DFT results

- SrTeO₃ (strontium tellurite) (No. 161): HSE06 hybrid DFT calculated least direct gap 3.85 eV
- AlSbO₄ (aluminum antimonate) (No. 30): HSE06 hybrid DFT calculated least direct gap 4.17 eV, density 5.88 g/cm³, energy above competing phases 35 meV/atom
- MnGeTe2 (Pm): HSE06 hybrid DFT calculated least direct gap 0.48 eV
- Cs₃AsO₄ (cesium arsenate) (No. 44): PBE0 calculated least direct gap 5.67 eV, density 4.56 g/cm³
- Hf₃Pd₄Bi₄ (No. 38): r2SCAN meta-GGA calculated least direct gap 0.42 eV
- Sb₂O₃(TeO₃) (No. 4): HSE06 hybrid DFT calculated least direct gap 4.44 eV
- CuCdSi₃As₅ (No. 1): HSE06 hybrid DFT calculated least direct gap 1.34 eV, density 4.81 g/cm³, energy above competing phases 17 meV/atom
- orthorhombic niobium oxyphosphate (No. 62): HSE06 hybrid DFT calculated least direct gap 3.76 eV
- Ag₂SrSnS₄ (No. 23): HSE06 hybrid DFT calculated least direct gap 1.85 eV
- ordered Zr₀.₅Ti₀.₅O₂ (No. 7): HSE06 hybrid DFT calculated least direct gap 4.65 eV; vs measured: Zr0.5Ti0.5O2 (alloy, Pbcn): band gap 3.65 eV (diffuse reflectance at room temperature)
- Na₂RuONCl₅ (No. 31): r2SCAN meta-GGA calculated least direct gap 2.27 eV
- Pb2DySbO6 (R-3): r2SCAN meta-GGA (remark: 4f levels left out) calculated least direct gap 3.32 eV
- Na₂CuP (No. 63): HSE06 hybrid DFT calculated least direct gap 1.48 eV
- SrTaO₃F (No. 36): HSE06 hybrid DFT calculated least direct gap 5.97 eV
- Mg2SBr2 (P-3m1): HSE06 hybrid DFT calculated least direct gap 5.23 eV
- Ga₄GeSiS₂ (No. 82): HSE06 hybrid DFT calculated least direct gap 1.92 eV